Computed values

[r2SCAN] Bi₂O₂Te (I4/mmm, no. 139), (100)-plane biaxial strain: +0.8%: average volume per atom = 20.6 Å3/atom
[PET-MAD-S 1.6+D3(BJ) (machine-learned potential)] ZrNAt (Pmmn, no. 59): average volume per atom = 25.1 Å3/atom
[r2SCAN+rVV10] Y3Ni4Zn2 (C2/m): average volume per atom = 16.8 Å3/atom
[r2SCAN] Hf-Pd compound HfPd₈ (I4/mmm, no. 139), uniaxial strain ε = +1% along [001]: average volume per atom = 15.4 Å3/atom
[r2SCAN] zinc indium gallium germanide Zn₂In₂GaGe (P1, no. 1), (001)-plane biaxial strain: +1.6%: average volume per atom = 20.3 Å3/atom
[HSE06] silver niobium tungsten oxide AgNbWO₆ (P4̄2₁m, no. 113): average volume per atom = 12.9 Å3/atom
[EAM (force field)] PdPt4 (C2/m), at 8 GPa: average volume per atom = 14.5 Å3/atom
[r2SCAN+SOC] Hf2NbAl (Cmcm): average volume per atom = 19.2 Å3/atom
[PBEsol] rubidium sodium sulfide Rb₃NaS₂ (P4̄m2, no. 115): average volume per atom = 34.4 Å3/atom
[PBEsol] Cs₂CuSnTeSe₃ (Cm, no. 8): average volume per atom = 32.2 Å3/atom
[optPBE-vdW] C2H6O6 (P21/c), at 1.5 GPa: average volume per atom = 7.9 Å3/atom; vs observed: C2H6O6 (P21/c) at ambient pressure: volume = 8.74 Å³/atom (100 K, diffraction)
[PET-OMat-S (machine-learned potential)] Ag₂MgSiTe₄ (I4̄, no. 82): average volume per atom = 32.0 Å3/atom